Computed values

Calculations on Ge2 Mg1 O5 Zr1 (P3m1) (-0.75% isotropic strain within the (0001) plane) with rVV10 (remark: without LO-TO splitting) yield an ω_max(Γ) of 698 cm^-1.
With vdW-DF-cx, we obtain for ferroelectric LiTaO3 (+2.4% isotropic strain within the (11-20) plane) an electron band mass of 0.78 mₑ.
Calculations on Co1 Fe1 Pt1 (P3m1) with EAM (force field) yield an average volume per atom of 12.3 A^3/atom.
Calculations on Pb6 S5 Se1 (C2/m) (at a pressure of 2 GPa) with PBEsol yield a lattice constant a of 13.12 Å, a b-axis length of 5.866 Å, a c of 8.302 Å, a D_calc of 8.126 g/cm^3, a mean distance to the closest neighbouring atom of 2.912 Å and a shortest center-to-vertex distance in the Se coordination polyhedron of 2.933 Å.
With TPSS, we obtain for Sb2S2Te (I4/mmm) (at 3 GPa) (remark: doubtful) a density of states N(E) averaged over approximately E_F ± 0.2 eV of 0.116 states/eV per atom.
With PBEsol, we obtain for Nb1 S6 Sb1 Sr1 (P312) (+1.5% axial strain in the [0001] direction) a strain-induced change in total energy of 0.375 meV/atom and a σ_uniaxial (tensile > 0) of 0.395 GPa.
Calculations on Mo1 Te4 W1 (Pmma) (+0.5% axial strain in the [001] direction) with rVV10 yield an average volume per atom of 26.7 A^3/atom.
With r²SCAN+rVV10, we obtain for Al5 As6 Ga2 In1 Sb2 (Pm) (-2% axial strain in the [010] direction) (remark: doubtful) an electron band mass of 0.11 mₑ.
Calculations on Ga1 Mo3 Sn1 Zr3 (R3) (at a pressure of 12 GPa) with PBEsol yield a volume change of -6.400 %.
With GW (G0W0@PBE), we obtain for Al1 Ga1 O6 Sc2 (P-6m2) (at a pressure of 16 GPa) a calculated bandgap energy of 5.91 eV.
With PET-OMat-S (machine-learned potential), we obtain for C2 Mo1 Si1 (P6_3mc) an incompressibility of 199 GPa.
With r²SCAN, we obtain for Co1 Fe1 Pt2 (Cmmm) (+3% shear, axes [001] and [010]) a net magnetic moment μ of 1.51 μB per atom.
With LDA, we obtain for LiInSe2 (P-4m2) (remark: without LO-TO splitting) an ω_max(Γ) of 394 cm^-1.
Calculations on Ca3 Nb4 Pb3 S16 (C2/m) with PBEsol yield a D_calc of 4.027 g/cm^3, a mean distance to the closest neighbouring atom of 2.379 Å, a lattice constant a of 16.83 Å, a b-axis length of 6.860 Å, a c of 12.69 Å and a conventional unit cell angle β of 113.7 deg.
With SevenNet-0 (machine-learned potential), we obtain for Pd1 Si2 (I4/mcm) an elastic stiffness coefficient c11 of 178.4 GPa, an elastic stiffness coefficient c12 of 172.6 GPa, an elastic stiffness coefficient c13 of 67.44 GPa, an elastic stiffness coefficient c33 of 141.6 GPa and an elastic stiffness coefficient c44 of -2.83 GPa.
Calculations on Hf3 Pt1 S8 (R-3m) with PET-MAD-S 1.6 (machine-learned potential) yield an incompressibility of 46 GPa.
With r²SCAN+D3(BJ)-ATM, we obtain for CsMgF3 (Pm-3m) an average volume per atom of 14.6 A^3/atom.
Calculations on Ag1 Al3 Li2 O6 (C2/m) ((001)-plane biaxial strain: -2.4%, cell clamped out of plane) with PBE yield a mean distance to the closest neighbouring atom of 1.972 Å, a shortest center-to-vertex distance in the Al coordination polyhedron of 1.858 Å and a longest Al–neighbour distance in the first coordination sphere of 2.027 Å.
With r²SCAN, we obtain for Si1 Sn1 (Pm) (remark: doubtful: it includes the strain energy of another functional's geometry) a ΔH_f of 0.19 eV per atom.
Calculations on Au1 Ga1 Hf1 Sc1 (F-43m) with PBE yield a density of states N(E) averaged over approximately E_F ± 0.2 eV of 1.266 states/eV per atom and a ⟨v_F⟩ of 2.060 10⁵ m/s.
Calculations on Co1 Cu1 (P-6m2) with PET-OMat-S (machine-learned potential) (remark: without LO-TO splitting) yield an ω_max(Γ) of 262 cm^-1.
With PET-MAD-S 1.6 (machine-learned potential), we obtain for ScBSe3 (I-4m2) an average volume per atom of 20.6 A^3/atom.
With PBE, we obtain for Cd3 Sn1 Te4 (P4/mmm) an incompressibility of 45 GPa.
When NiF2 (P42/mnm) is measured, the density is 4.72 g/cm³ (pycnometry in benzene) and a = 4.65, c = 3.08 Å (rutile). With PBE, we obtain for rutile NiF2 (P4_2/mnm) a D_calc of 4.655 g/cm^3, a mean distance to the closest neighbouring atom of 2.024 Å, a lattice constant a of 4.719 Å, a c of 3.097 Å and a ⟨d_NN⟩ (Ni site, 6-fold coordination) of 2.028 Å.
With PBE+D3(BJ), we obtain for S1 Se1 Zr1 (P-6m2) a D_calc of 4.887 g/cm^3, a mean distance to the closest neighbouring atom of 2.640 Å, a lattice constant a of 3.600 Å, a c of 12.25 Å and a ⟨d_NN⟩ (Zr site, 6-fold coordination) of 2.640 Å.
With r²SCAN+rVV10, we obtain for Ga4 S1 Se7 Tl4 (Pm) (+1% isotropic strain within the (001) plane) a strain-induced change in total energy of 1.501 meV/atom and an average in-plane normal stress (+ tensile, − compressive) of 0.847 GPa.
With SevenNet-0 (machine-learned potential), we obtain for Br2 Mn1 Sb2 V1 (Pm) (remark: doubtful: it relaxed to a cell whose proportions differ from the given one's by over 8%) a lowest zone-center optical phonon frequency (negative if imaginary) of 28.13 cm^-1.
Calculations on O5 Sb1 Ta1 (I4mm) (at a pressure of 10 GPa) with LDA yield an average volume per atom of 16.9 A^3/atom.
Calculations on Ge2 O6 Ti1 Zr1 (P4mm) with GW (G0W0@PBE) yield a calculated bandgap energy of 2.28 eV.
Calculations on As1 Ba1 Br1 Pb1 (Pmm2) with PBE (remark: without LO-TO splitting) yield an ω_max(Γ) of 166 cm^-1.
In the lab, unstrained O3 Sc2 (Ia-3) shows an optical gap of 5.65 eV (polycrystal, Tauc analysis of the UV absorption edge). Calculations on O3 Sc2 (R-3c) (+1% axial strain in the [0001] direction) with PBE yield a calculated bandgap energy of 4.25 eV.
With MACE-MPA-0 (machine-learned potential), we obtain for Mo1 N2 V1 (P-6m2) ((0001)-plane biaxial strain: +2%, cell clamped out of plane) a lowest zone-center optical phonon frequency (negative if imaginary) of 84.54 cm^-1.